First-principles data

trigonal intermetallic AgAl2 (P-3m1, trigonal) by r²SCAN => bulk modulus 99 GPa
tetragonal intermetallic MgIn2Bi (P4/mmm, tetragonal) by r²SCAN+rVV10 => mean Bader charge (Mg) 1.43 e, mean Bader charge (In) -0.13 e, mean Bader charge (Bi) -1.16 e
K2NpS4 (I4/mmm) by r²SCAN+rVV10 => band centre from the valence band top (filled shells, S 3p) -1.95 eV
GdAlH6 (R-3m) by r²SCAN shifted to the HSE06 gap => refractive index at long wavelengths 2.40, electronic permittivity 5.74, refractive index at 589 nm 2.54, birefringence at long wavelengths 0.005, birefringence at 589 nm 0.008, Abbe number 12
triclinic C26H22CuN4O10 (P-1, triclinic) by r²SCAN+rVV10 => electron mass (along a) 12 m_e
LaErS3 (Pnma) by r²SCAN (remark: 4f levels left out) => calculated band gap 1.18 eV [experiment: band gap = 1.6 eV (diffuse reflectance)]
monoclinic thallium scandium protactinium selenide Tl2Sc2PaSe6 (C2/m, monoclinic) by r²SCAN+rVV10 => mean Bader charge (Tl) 0.60 e, mean Bader charge (Sc) 1.80 e, mean Bader charge (Pa) 2.09 e, mean Bader charge (Se) -1.15 e
orthorhombic intermetallic Nb2Co2Ga (Immm, orthorhombic) by r²SCAN => calculated band gap 0.00 eV
triclinic Ge1 O3 Rb1 Tl1 (P-1, triclinic) by r²SCAN => formation energy -1.59 eV per atom
orthorhombic intermetallic NiRh2Ir (Pmmm, orthorhombic) by r²SCAN => mean Bader charge (Ni) 0.23 e, mean Bader charge (Rh) -0.03 e, mean Bader charge (Ir) -0.16 e
orthorhombic Ca1 Fe2 N1 P1 (Cmcm, orthorhombic) by r²SCAN => field gradient Vzz (Ca) 2.69 ×10²¹ V/m², field gradient's asymmetry (Ca) 0.21, quadrupole coupling size (Ca) 2.65 MHz, highest NQR line (Ca) 0.565 MHz, field gradient Vzz (Fe) -2.25 ×10²¹ V/m², field gradient's asymmetry (Fe) 0.69
orthorhombic yttrium cobalt nickel boride Y2Co2NiB6 (Cmmm, orthorhombic) by r²SCAN => resistivity times mean free path along worst axis 22.0 ×10⁻¹⁶ Ω m²